Computed values

rhombohedral cadmium indium aluminum oxide CdInAlO₄ [R3m], +2% uniaxial strain along [11-20], other dimensions held by PBEsol (remark: doubtful: the differences between the cells may be largely numerical noise or rounding) => mean electron effective mass 0.21 m_e
rhombohedral aluminum indium oxide AlIn₃O₆ [R3], -0.8% biaxial strain in the (11-20) plane by SevenNet-l3i5 (machine-learned potential) => volume 11.8 Å³/atom
trigonal In₃P₂Sb [P3m1], +2% biaxial strain in the (0001) plane by PET-OMAD-S (machine-learned potential) => volume 29.0 Å³/atom
orthorhombic TiKOSe [Pmm2], -1.5% biaxial strain in the (100) plane by SCAN => net magnetic moment 0.25 μB/atom
monoclinic indium gallium arsenide In₇GaAs₈ [Pm], -0.75% biaxial strain in the (001) plane by LDA => calculated band gap 0.00 eV
CdZn4Se5 [I-4m2], -1.2% biaxial strain in the (001) plane by LDA => hole mass (harmonic mean over directions) 0.188 m_e, energy relative to the unstrained cell 1.635 meV/atom, mean in-plane stress, positive in tension -0.953 GPa
SnSSe, sheet, -1.2% uniaxial strain along a shortest lattice vector by HSE06@PBE (remark: doubtful) => electron affinity 5.19 eV
VWTi2O8 [Pmmm] by PBEsol => formation energy -2.64 eV/atom
monoclinic magnesium copper oxide Mg₅Cu₂O₇ [C2/m] by optB86b-vdW (remark: doubtful: it includes the strain energy of another functional's geometry) => formation energy -2.29 eV/atom
NiFe9 [P-6m2] by MACE-MPA-0 (machine-learned potential) => formation energy 0.12 eV/atom
cubic NiCu intermetallic [Pm3̄m] by SevenNet-l3i5 (machine-learned potential) => energy relative to the P4/mmm structure 24.83 meV/atom
tetragonal cadmium zinc nitride Cd₂ZnN₂ [I4/mmm] by MACE-MPA-0 (machine-learned potential) => lowest optical phonon at the zone centre (negative if imaginary) 48.34 cm⁻¹
orthorhombic zirconium titanium vanadium carbide Zr₂TiVC₄ [Pmmm] by SevenNet-l3i5 (machine-learned potential) => formation energy -0.59 eV/atom
MoReS₂Se₂, freestanding sheet, +0.5% biaxial strain in its plane by PBE => mean distance to the nearest neighbour 2.439 Å, height between the outermost atoms 3.403 Å, shortest distance from S to its first shell of neighbours 2.372 Å, longest distance from S to its first shell of neighbours 2.479 Å
hexagonal tantalum niobium nitride Ta₂NbN₃ [P6̄] by revPBE (remark: doubtful) => density of states within about 0.2 eV of the Fermi level 0.110 states/eV per atom
tetragonal strontium silicide SrSi₂ [I4/mmm] by PBE => volume 28.6 Å³/atom; vs expt.: SrSi2 (P4332): volume 23.04 Å³/atom (diffraction)